| Formula | Space group | Case | Method | Remark | Result | measured |
|---|---|---|---|---|---|---|
| ordered BaZr$_{0.5}$Ti$_{0.5}$O$_3$ | P4/mmm, #123 | - | SevenNet-l3i5 (machine-learned potential) | - | volume 14.3 A^3/atom | - |
| 2H-carborundum | - | - | CHGNet 0.3.0 (machine-learned potential) | without LO-TO splitting | top zone-centre optical mode 665 cm^-1 | SiC (3-layer polytype, F-43m): highest zone-centre phonon 795 cm⁻¹ (Raman) |
| Cr$_2$Au$_3$TlPb$_{10}$ intermetallic | C2, #5 | - | DFT (PBE) | - | maximum spin magnetic moment on a single atom 3.610 μ_B | - |
| tantalum tungsten rhenium sulfide Ta$_2$WReS$_8$ | Pmm2, #25 | (010)-plane biaxial strain: +1% | PBE+D3(BJ) | - | distance from tantalum to the furthest atom in its first coordination sphere 2.460 Å; ε$_{zz}$ (z normal to the (010) plane) -0.260 % | - |
| GaAlAsSb | P3m1 | -2% biaxial strain in the (0001) plane | MACE-MPA-0+D3(BJ) (machine-learned potential) | - | volume 24.8 A^3/atom | - |
| elemental silicon (Si) | Ia$\bar{3}$, #206 | (001)-plane biaxial strain: -2% | DFT-LDA | without LO-TO splitting | top zone-centre optical mode 502 cm^-1 | unstrained Si (diamond cubic, Fd-3m): highest zone-centre phonon 520 cm⁻¹ (single crystal, micro-Raman) |
| Cu$_2$NiAl intermetallic | F$\bar{4}$3m, #216 | - | WC | - | E$_f$ -0.28 eV atom⁻¹ | - |
| C$_2$Co$_6$GeZn | P4/mmm, #123 | (001)-plane biaxial strain: -0.8% | r2SCAN meta-GGA | - | volume 10.0 A^3/atom | - |
| Al$_4$B$_3$P$_7$ | Cm, #8 | +1% (001) biaxial strain, out-of-plane dimension fixed | PBE+D3 | - | harmonic average of the effective mass of holes over crystal directions 0.342 m_e | - |
| tantalum tetratelluride (TaTe$_4$) | P4/mcc, #124 | - | TPSS | doubtful: it includes the strain energy of another functional's geometry | E$_f$ -0.27 eV atom⁻¹ | - |
| ordered W$_{0.75}$Mo$_{0.25}$S$_2$ | P$\bar{6}$m2, #187 | (0001)-plane biaxial strain: -4.5% | CHGNet 0.3.0+D3(BJ) (machine-learned potential) | - | volume 16.7 A^3/atom | - |
| zinc-blende aluminum monophosphide | F$\bar{4}$3m, #216 | - | DFT-LDA | - | G$_{Hill}$ 49.35 GPa; Hill-averaged Young's modulus 124.9 GPa; c$_{11}$ 133.3 GPa; c$_{12}$ 66.38 GPa; c$_{44}$ 64.01 GPa | - |
| gallium aluminum arsenide GaAl$_5$As$_6$ | Cm, #8 | uniaxially strained by -2% along [100] | PET-OMAD-S (machine-learned potential) | - | volume 22.7 A^3/atom | - |
| stannous sulfide (SnS) | - | nanosheet, +0.8% uniaxial strain along the shortest lattice vector | PET-OMat-S (machine-learned potential) | without LO-TO splitting | top zone-centre optical mode 295 cm^-1 | - |
| magnesium zinc oxide Mg$_6$ZnO$_7$ | R$\bar{3}$m, #166 | +1% (11$\bar{2}$0) biaxial strain, out-of-plane dimension fixed | DFT (PBE) | - | mean nearest-neighbour distance 2.136 Å; distance from oxygen to the closest atom in its first coordination shell 2.122 Å; distance from oxygen to the furthest atom in its first coordination sphere 2.186 Å | - |
| NaCoCl3 | Cmcm | -0.8% biaxial strain in the (001) plane | DFT (PBEsol) | - | net magnetization 0.60 μ_B/atom | - |
| yttrium scandium iron antimonide Y$_3$Sc$_3$FeSb$_2$ | Amm2, #38 | uniaxially strained by +2% along [010] | DFT (PBEsol) | - | volume 23.7 A^3/atom | - |
| BiNbTe5 | Pm, no. 6 | - | PET-OMat-S (machine-learned potential) | - | volume 52.5 A^3/atom | - |
| BaCaTi2O6 | P4/mmm | at 8 GPa | GLLB-SC | doubtful | harmonic average of the effective mass of holes over crystal directions 1.379 m_e | - |
| magnesium metavanadate (MgV$_2$O$_6$) | C2/m, #12 | - | LAK | - | harmonic average of the effective mass of holes over crystal directions 3.289 m_e | - |
| anti-Ruddlesden–Popper Ca4As2O | I4/mmm | +2% uniaxial strain along [001], other dimensions held | DFT (PBEsol) | - | conduction-band effective mass 0.26 m_e | - |
| tetragonal K2SnCl6 | P4/mnc | - | DFT-LDA | doubtful: it includes the strain energy of another functional's geometry | ΔE (vs. Fm$\bar{3}$m phase) -5.74 meV atom⁻¹ | - |
| PdNiGeSi | Pmn21 | +4.5% biaxial strain in the (001) plane, other dimensions held | TPSS | - | density of states within about 0.2 eV of the Fermi energy 0.291 states/eV per atom; strain energy E$_s$ 54.01 meV atom⁻¹; average in-plane normal stress (+ tensile, − compressive) 12.20 GPa | - |
| hafnium chromium nitride Hf$_3$CrN$_4$ | C2/m, #12 | lattice fixed to that of Ti$_3$CrN$_4$ | optB86b-vdW | - | theoretical bandgap energy 0.00 eV | - |
| C$_9$Si$_7$ | Pmm2, #25 | pressure: 0.5 GPa | r2SCAN meta-GGA | - | density of states within about 0.4 eV of the Fermi energy 0.051 states/eV per atom | - |
| platinum monogermanide (PtGe) | F$\bar{4}$3m, #216 | - | DFT (PBEsol) | - | volume 21.4 A^3/atom | PtGe (Pnma): volume 16.14 Å³/atom (diffraction) |
| Hf$_3$SSe$_3$Te$_2$ | - | nanosheet | r²SCAN+rVV10 | - | VBM depth below vacuum 5.15 eV | - |
| copper zinc hafnium selenide Cu$_2$ZnHfSe$_4$ | I$\bar{4}$, #82 | uniaxially strained by +1% along [001] | MACE-MPA-0 (machine-learned potential) | - | volume 23.7 A^3/atom | - |
| WMoS4 | - | sheet, +1% biaxial strain in its plane | r2SCAN meta-GGA | - | strain energy E$_s$ 2.867 meV atom⁻¹; average in-plane stress (tensile positive) 1.710 N/m | - |
| GeSi7 | Amm2 | - | GFN1-xTB (tight binding) | without LO-TO splitting | top zone-centre optical mode 443 cm^-1 | - |
| RuCo2Si6 | P-3m1 | - | SevenNet-0 (machine-learned potential) | - | lowest Γ-point phonon frequency excluding acoustic modes (imaginary reported as negative) 73.40 cm^-1 | - |
| lonsdaleite (C) | P63/mmc | +1.6% biaxial strain in the (0001) plane | LCBOP (force field) | - | strain energy E$_s$ 10.87 meV atom⁻¹; average in-plane normal stress (+ tensile, − compressive) 18.62 GPa | - |